hybrid DFT (HSE06) run on As₂CaFe₄O₂₄S₄ (P1̄, #2) finished: calculated band gap = 3.77 eV
DFT (r2SCAN) run on MgTi3N (Pm-3m), (100) surface (remark: on the MgTi side of (100), with the saddle 0.40 eV below the gas) finished: barrier to splitting gaseous H2O in r2SCAN = 0.00 eV
r2SCAN+rVV10 run on VO₂F·H₂O (Pc, #7) finished: volume = 9.1 Å³/atom
hybrid DFT (HSE06) run on BCo₇Cs₁₆Li₁₆O₃₂ (P1, #1) finished: calculated band gap = 2.76 eV
DFT (r2SCAN) run on Al₄As₆MgSi (I4̄2d, #122) finished: calculated band gap = 1.72 eV
DFT (r2SCAN) run on Fe2Co (I4/mmm) finished: volume = 11.5 Å³/atom
hybrid DFT (HSE06) run on AgCuS (Cmcm, #63) finished: calculated least direct gap = 1.02 eV, calculated band gap with spin-orbit coupling = 1.03 eV; vs measured: AgCuS (room-temperature orthorhombic (beta), Cmc21): band gap = 0.9 eV (optical diffuse reflectance), band gap = 1.25 eV (powder, 300 K, diffuse reflectance)
HSEsol run on In₃₂PbS₃₁Sn₈ (R3, #146) finished: volume = 26.6 Å³/atom
DFT (r2SCAN) run on NTa₂ (P3̄m1, #164), (011̄2) face finished: surface energy = 2.38 J/m2
r2SCAN+rVV10 run on La₄Pd₂Te₈Th (P2, #3) finished: shear modulus = 23 GPa, Young's modulus = 61 GPa
r2SCAN+rVV10 run on Al₃Ga₂Li₂Ru₄ (I4/mmm, #139), (001) face finished: work function = 3.60 eV
r2SCAN+rVV10 run on HgPtTe₃₆Zn₃₄ (Cm, #8) finished: volume = 28.2 Å³/atom
HSE06, as a correction to r2SCAN+rVV10 run on Ga(NH2)F2 (P212121), (011) surface, against: InP (remark: about 0.4 eV less on a face of like energy) finished: ionisation energy by HSE06 = 10.00 eV, electron affinity by HSE06 = 4.16 eV
the study of doping limits (r2SCAN, against HSE06's band edges) run on Be₄SSe₃ (P4̄3m, #215) finished: p-type doping limit above the valence-band top = -0.57 eV, n-type doping limit below the conduction-band bottom = 0.21 eV
DFT (r2SCAN) run on RbIr4GaAl2Si (P4/nmm) finished: bulk modulus = 30 GPa
DFT (r2SCAN) run on Cs8Zr3Ti11GeTaAsO35 (P1) finished: net magnetic moment = 0.00 μB/atom
DFT (r2SCAN) run on MnFeAl12 (Amm2) finished: surface energy of the lowest termination of the easiest face = 1.22 J/m², share of Al in the easiest face as seen from above = 98 %
derived from HSE06, and from the study of self-trapping (r2SCAN+rVV10, with the carrier's self-interaction removed), with any spin-orbit correction run on BaC₈F₃K₁₉N₁₆O (Cm, #8) finished: calculated band gap, with any spin-orbit shift, less the depth of the self-trapped hole's level = 2.39 eV
r2SCAN+rVV10 run on AlCu₂GaTe₄ (Pmn2₁, #31) finished: shear modulus = 27 GPa, Young's modulus = 70 GPa
the study of a defect (r2SCAN+rVV10, against HSE06's band edges, with one trapped carrier's self-interaction removed) run on Mg2CdTe3 (Pnnm), Li on Mg's site finished: dopant's formation energy in mid-gap = 0.14 eV
r2SCAN+U run on HgMoO4 (I41/a), (112) surface, on: cation finished: adsorption energy of H2O on a metal or metalloid ion = -0.80 eV, adsorption energy of NH3 on a metal or metalloid ion = -1.19 eV, adsorption energy of H2O on a metal or metalloid ion less that of NH3 = 0.39 eV
DFT (r2SCAN) run on Nb₂Se (P4/nmm, #129) finished: net magnetic moment = 0.00 μB/atom
DFT (r2SCAN) run on CaRhO3 (P21/m) finished: calculated band gap = 0.00 eV
DD-r2SCANH with spin-orbit coupling run on AsGaIr₂Ta₂ (I4̄2d, #122) finished: calculated band gap = 1.25 eV